When TiNbCo2Pt2Al2 (Pmmm) (2 + 2 superlattice) is calculated with r²SCAN, the mean Nb–neighbor distance (12 nearest neighbors) is 2.727 Å.
When a sheet of PbHgTe2 (two layers, parallel, Te over Te) is calculated with rev-vdW-DF2 (remark: doubtful), the IP is 5.19 eV.
We ran r²SCAN on ordered Zn0.5Cd0.5S (No. 123) (1 + 1 superlattice) and found that its N(E) within ~0.4 eV of EF is 0.066 states/eV per atom.
When a sheet of SbGaSe2S (two layers, turned 180°, Se over S) is calculated with LDA, the binding energy per unit area between the two layers is 0.111 J/m2.
We ran GLLB-SC on Zn4TeSeS2 (No. 8) (1 + 1 superlattice) and found that its me* is 0.16 m_0.
When the Ta-V compound TaV (No. 65) (1 + 1 superlattice) is calculated with r²SCAN, the cell volume per atom is 16.0 Å3/atom.
We ran PET-MAD-S 1.6 (machine-learned potential) on LiAu3 (P63/mmc) and found that its cell volume per atom is 16.6 Å3/atom. As measured, LiAu3 (Pm-3m) has a volume of 15.68 Å³/atom (diffraction).
We ran r2SCAN+D3(BJ) on SbAsS2I2 (No. 11) (4 + 4 superlattice) and found that its cell volume per atom is 28.9 Å3/atom.
When AgCu2In (P4/mmm) is calculated with r²SCAN, the formation energy is 0.04 eV/atom.
We ran MACE-MPA-0 (machine-learned potential) on barium strontium manganese oxide (BaSrMn2O6) (No. 187) (1 + 1 superlattice) and found that its cell volume per atom is 13.8 Å3/atom.
When the Li-Mg compound LiMg (No. 164) (4 + 4 superlattice) is calculated with PBE, the cell volume per atom is 21.5 Å3/atom.
We ran PBE on GaInPAs (No. 25) and found that its cell volume per atom is 25.0 Å3/atom.
When IrAlCu2Ni2Mo2 (No. 47) (2 + 2 superlattice) is calculated with PBEsol, the N(E) within ~0.4 eV of EF is 0.998 states/eV per atom.
We ran vdW-DF-cx on a 2D form of AsSbSe2Te (two layers, turned 180°, Se over Se) (remark: doubtful) and found that its conduction band minimum below the vacuum level is 4.98 eV.
We ran LDA (VWN) on AlGa2BP4 (No. 6) and found that its calculated band gap Eg is 0.66 eV.
When a 2D form of Ge2SbBiSe5 (two layers, parallel, Se over Sb) is calculated with r2SCAN+rVV10 (remark: doubtful), the conduction band minimum below the vacuum level is 4.60 eV.
We ran PBE on palladium nickel platinum germanide (Pd2NiPtGe4) (No. 6) (1 + 1 superlattice) (remark: doubtful: it includes the strain energy of another functional's geometry) and found that its formation energy is -0.39 eV/atom.
When CoPd (P-6m2) (1 + 1 superlattice) is calculated with PBE, the cell volume per atom is 13.4 Å3/atom.
When ScNbO4 (Cmmm) is calculated with r²SCAN, the reciprocal of the direction-averaged inverse hole effective mass is 2.034 m_0.
When a 2D form of Bi2Se3 (bismuth selenide) is calculated with r2SCAN+rVV10 (remark: doubtful: it includes the strain energy of another functional's geometry), the formation energy is -0.39 eV/atom.
When cubic strontium titanate is calculated with GLLB-SC, the me* is 0.73 m_0. As measured, it has an electron mass of 1.5 mₑ (a cyclotron mass, at a low temperature, by quantum oscillations, on electron-doped single crystals).
We ran PBEsol on ordered Ga0.5Al0.5Sb (No. 8) and found that its calculated band gap Eg is 0.57 eV.
When NiCoPd2Ge2Si2 (No. 6) (2 + 2 superlattice) is calculated with PBEsol, the cell volume per atom is 13.8 Å3/atom.
When PbSnSi2CGe3 (No. 6) (2 + 2 superlattice) is calculated with PBEsol, the formation energy is 0.31 eV/atom.